Simulation summary

monoclinic HgGaAlTe₂Se₂ [C2] by PET-OMAD-S+D3(BJ) (machine-learned potential) => aggregate shear-wave velocity VS 1.752 km s⁻¹, Debye temperature from elastic constants 193.8 K
tetragonal Cs₂CdMgI₂Br₄ [I4/mmm] by DFT (r2SCAN) (remark: without LO-TO splitting) => highest-frequency Γ mode without LO–TO splitting 214 1/cm
tetragonal AuLi₂PSe₄ [I4̄2m] by PBEsol+D4 (remark: doubtful) => average high-frequency dielectric constant 9.424, long-wavelength refractive index n∞ averaged over polarisation directions 3.070
hexagonal Pd₃Zn [P6̄m2] by rMS-RPBEl => atomic volume 14.5 Å^3/atom
cubic ZrRuNiAl [F4̄3m] by DFT (r2SCAN) => atomic volume 14.8 Å^3/atom
rhombohedral Ti₃CoPt₂Ge₃ [R32] by r2SCAN+rVV10 => ΔEf -0.71 eV atom⁻¹
AgCu5 [P4/mmm] by EAM (force field) => atomic volume 12.8 Å^3/atom
InP (indium(III) phosphide), shear strain of +5.4% between the [001] and [110] directions by Vashishta (force field) (remark: without LO-TO splitting) => highest-frequency Γ mode without LO–TO splitting 324 1/cm; vs experiment: unstrained InP (zincblende, F-43m): highest zone-centre phonon = 308.2 cm⁻¹ (4.2 K, quoted from earlier work)
rhombohedral KRhTe₂ [R3̄m] by PBEsol0 => atomic volume 27.0 Å^3/atom
ZnSiO3 [Amm2], on the lattice of ZnGeO3 by G0W0+BSE => ground-state direct-exciton binding energy 0.809 eV, n at 589 nm including e–h interaction 1.634; vs experiment: unstrained ZnSiO3 (amorphous): refractive index = 1.65 (at 589 nm)
orthorhombic BaSe₃ (barium triselenide) [Cmcm] by hybrid DFT (HSE06) => calculated VBM–CBM gap 1.07 eV; vs experiment: BaSe3 (P-421m): band gap = 1.6 eV (powder, optical absorption edge)
rhombohedral Sr₂AuAs [R3̄m] by PET-MAD-S 1.6 (machine-learned potential) (remark: without LO-TO splitting) => highest-frequency Γ mode without LO–TO splitting 153 1/cm